crystal	symmetry	case	theory	remark	result	experimental value
RuTiBa4O8	No. 65	[010] axis strained uniaxially by -0.5%	hybrid DFT (HSE06)	-	largest single-site spin moment (m_max) 1.476 μB	-
BaAl2O4	P6322	-	hybrid DFT (HSE06)	-	theoretical energy band gap 5.6 eV	BaAl2O4 (P63): optical gap 6.5 eV (roughly, at 10 K, by ultraviolet excitation spectroscopy, on a powder)
YScAu2Si2	P3m1	at 4 GPa	WC	-	N(E) within ~0.2 eV of E_F 0.444 states/eV per atom	-
Ni3Co4Mo	No. 139	6 GPa	DFT (r2SCAN)	-	net magnetization 0.9 Bohr magnetons per atom	-
CdZnMg2SeTe3	No. 6	-	EV93	-	electron band mass 0.18 m₀	-
ScSbIn2O6	No. 146	-	DFT-PBEsol	-	E_form -2.0 eV/atom	-
In4Ga2Te3Se3	P3m1	-1.2% biaxial strain in the (0001) plane	HSE06+D3	-	length of lattice vector a 4.044 Å; unit cell dimension c 26.19 Å; density 5.455 g cm⁻³; average distance from each atom to its closest neighbor 2.648 Å; shortest In–neighbor distance in the first coordination shell 2.610 Å; longest In bond length in the first coordination shell 2.789 Å	-
Ba4As2S	Fd-3m	-	r2SCAN-L	-	E_form -1.5 eV/atom	-
Kr	No. 194	[1-100] axis strained uniaxially by +1%	SevenNet-0+D3(BJ) (machine-learned potential)	-	lowest optical phonon frequency at Γ (imaginary shown as negative) 28.66 cm-1	-
MnCrV2	No. 225	-	DFT-PBEsol	-	E_form -0.2 eV/atom	-
Au4Ag3In3Sn2	R3m	-	DFT-PBEsol	-	N(E) within ~0.4 eV of E_F 0.350 states/eV per atom	-
PbI2	-	2D sheet, under an in-plane biaxial strain of +0.5%	rSCAN	-	electron band mass 0.28 m₀	-
CuSnBaSe3	No. 11	biaxially strained by -2% in the (010) plane	DFT-PBEsol	-	theoretical energy band gap 0.0 eV	-
AlAuNi2	No. 216	in the Ni2AuSn lattice	DFT-PBEsol	-	net magnetization 0.0 Bohr magnetons per atom	-
ZnFeCr3AlSe8	R3m	-	DFT (r2SCAN)	not the ground state	net magnetization 0.9 Bohr magnetons per atom	-
Hf2GeSiO8	No. 115	+1.5% equibiaxial strain in (001), other strain components zero	GW (G0W0@PBEsol)	-	theoretical energy band gap 4.7 eV	-
LiCaLuF6	P3	-	PET-MAD-S 1.6 (machine-learned potential)	-	compression modulus 87 GPa	-
AgScSe2	No. 164	+2.25% equibiaxial strain in (10-10), other strain components zero	DFT (r2SCAN)	doubtful	electron band mass 0.66 m₀	-
C6H4S4	No. 2	1.5 GPa	SevenNet-l3i5+D3(BJ) (machine-learned potential)	-	cell volume per atom 13 Å³/atom	C6H4S4 (P-1) at ambient pressure: volume 14.46 Å³/atom (100 K, diffraction)
NbSc2B6	No. 191	+5.4% shear, axes [11-20] and [1-100]	DFT (r2SCAN)	-	average distance from each atom to its closest neighbor 1.989 Å; shortest B–neighbor distance in the first coordination shell 1.744 Å; longest B bond length in the first coordination shell 1.886 Å	-
beta-MoB	Cmcm	-	DFT (LDA)	doubtful: the k-mesh, or the interpolation on it, may be too coarse	N(E) within ~0.2 eV of E_F 0.454 states/eV per atom; average v_F 5.713 10⁵ m/s	-
SeOH2	No. 29	-	rev-vdW-DF2	-	electron band mass 0.42 m₀	-
MoV3C4	No. 139	-	GFN1-xTB (tight binding)	-	cell volume per atom 9 Å³/atom	-
Nb2Cu3Ir	P63/mmc	-	DFT-PBEsol	-	N(E) within ~0.4 eV of E_F 0.903 states/eV per atom	-
Co4Cu2AgIr	No. 156	-	DFT-PBEsol	-	E_form 0.4 eV/atom	-
PbCd2Se2Te	No. 156	-	DFT (r2SCAN)	-	E_form -0.6 eV/atom	-
InZrNbC	No. 164	-	DFT-PBEsol	-	lowest optical phonon frequency at Γ (imaginary shown as negative) 66.65 cm-1	-
V2PdCu	P4/mmm	+4.5% shear strain between [001] and [110]	AM05	-	N(E) within ~0.2 eV of E_F 0.989 states/eV per atom; average v_F 3.114 10⁵ m/s; energy relative to the unstrained structure 10.19 meV per atom; shear stress component 5.612 GPa	-
Cd3Zn2STe4	Cm	at 3 GPa	GLLB-SC	-	electron band mass 0.11 m₀	-
CO2	P42/mnm	started as P41212	HSE06+D3	-	theoretical energy band gap 8.3 eV	-
Ga12Nb	No. 204	-	DFT-PBEsol	-	E_form -0.1 eV/atom	-
IrFe6Si	No. 166	-	PBEsol+DMFT	-	maximum PM-phase persistent d-shell moment 2.227 μB; largest equal-time local magnetic moment of any d shell 2.566 μB	-